DFT results

| formula | symmetry | case | functional | remark | result | observed |
|---|---|---|---|---|---|---|
| Cs2SbBrCl5 | No. 123 | - | HSEsol | - | V/N 32.5 Å^3/atom | - |
| BaSi3 | I4/mmm | no spin | DFT-r2SCAN | - | E_f -0.18 eV per atom | - |
| MnTaO3F | No. 9 | - | r2SCAN+U | - | theoretical band gap Eg 2.70 eV | - |
| iron oxyfluoride (FeOF) | No. 157 | - | r2SCAN+U | - | energy lowering from the most stable collinear to a non-collinear spin structure 0.0 meV per magnetic atom; noncollinear stabilization energy with the crystal structure held fixed 0.0 meV per magnetic atom; E(lowest coplanar or collinear) − E(noncoplanar) 0.0 meV per magnetic atom; E(trial's own order) − E(lowest order found, collinear or not) 0.0 meV per magnetic atom; net magnetisation per magnetic atom with non-collinear spins allowed 1.67 μ_B; magnetisation with non-collinear order allowed 0.60 T | - |
| half-Heusler LiMgSb | - | - | DFT-r2SCAN | - | V/N 24.3 Å^3/atom | - |
| Pa2CdAs4 | No. 122 | - | r2SCAN+rVV10 | - | magnetization M 0.00 μ_B/atom | - |
| NbSn2 | No. 70 | - | DFT-r2SCAN | - | E_f -0.11 eV per atom | - |
| Ca2YSbO6 | P21/c | - | DFT-PBE | - | E_f -2.67 eV per atom | - |
| Li2Ti3O6 | Cmc21 | - | r2SCAN+U | - | V/N 10.4 Å^3/atom | - |
| Rb2AgGdCl6 | No. 225 | - | r2SCAN+rVV10 | - | theoretical minimum direct band gap 3.18 eV | - |
| Ta4Nb2FeNi2 | No. 140 | - | DFT-r2SCAN | - | K0 221 GPa | - |
| Ra5Ni5F29 | No. 1 | - | r2SCAN+U | the magnetic order is undecided | largest atomic magnetic moment 0.88 μ_B; magnetisation μ0M 0.02 T; lowest energy among non-FM spin configurations, referenced to FM 0.0 meV per magnetic atom | - |
| LiCu2Ga | Fm-3m | - | DFT-r2SCAN | - | V/N 12.3 Å^3/atom | - |
| Ag2ZnGeTe4 | No. 82 | - | DFT-HSE06 | - | theoretical band gap Eg 0.90 eV | - |
| LiSi2N3 | No. 36 | - | TASK | - | theoretical difference between the minimum direct gap and the fundamental gap with the TASK functional 0.47 eV | - |
| CsMgFeSe2S | Cmcm | - | DFT-HSE06 | - | theoretical band gap Eg 2.24 eV | - |
| CsTaOF4 | No. 83 | - | r2SCAN+rVV10 | - | crystallographic density Dx 5.21 g/cm³; cohesive energy (E_coh) 5.66 eV per atom | - |
| TiNbC2 | No. 194 | - | DFT-r2SCAN | - | V/N 10.8 Å^3/atom | - |
| Li3IrO4 | No. 2 | - | DFT-r2SCAN | - | crystallographic density Dx 6.39 g/cm³; energy above the convex hull of competing phases 25 meV atom⁻¹; cohesive energy (E_coh) 4.53 eV per atom | - |
| zinc nitride (Zn3N2) | No. 224 | - | DFT-HSE06 | - | theoretical band gap Eg 0.13 eV | Zn3N2 (Ia-3): optical gap = 1.25 eV (film, optical transmission) |
| LiY4RhSi4 | P21/m | - | DFT-r2SCAN | - | E_f -0.87 eV per atom | - |
| LuPd2Si2 | No. 139 | (001) surface plane | DFT-r2SCAN | - | surface energy per unit area 1.80 J m⁻² | - |
| sodium hydride (NaH) | No. 216 | - | DFT-PBE | - | E_f -0.15 eV per atom | NaH (NaCl type, Fm-3m): formation enthalpy = -56.6 kJ/mol (298 K) |
| Ta2Ni2BP | No. 26 | - | DFT-PBE | - | magnetization M 0.00 μ_B/atom | - |
| Ba3Tm4O9 | No. 146 | gap: HSE06, wavelength: 589, thickness: 500 | DFT-PBE | 4f levels left out | theoretical Kane energy parameter of the lowest vertical band-to-band transition 1.10 eV | - |
| LuZr2SbO4 | No. 123 | - | DFT-r2SCAN | - | V/N 14.7 Å^3/atom | - |
| YNiMn2O6 | Pc | - | r2SCAN+U | - | magnetization M 0.50 μ_B/atom | - |
| NbS4 | No. 10 | - | r2SCAN+rVV10 | - | theoretical band gap Eg 0.75 eV | - |
| LiNiFeCl6 | No. 34 | - | r2SCAN+U | - | largest atomic magnetic moment 4.05 μ_B; magnetisation μ0M 0.00 T; lowest energy among non-FM spin configurations, referenced to FM -50 meV per magnetic atom | - |
| LiCu3HfSe4 | P-43m | - | DFT-HSE06 | - | magnetization M 0.00 μ_B/atom | - |
| strontium hexafluorosilicate (SrSiF6) | No. 166 | - | r2SCAN+rVV10 | - | K0 78 GPa | - |
| Y3Pt6Al5 | No. 71 | - | DFT-r2SCAN | - | V/N 18.0 Å^3/atom | - |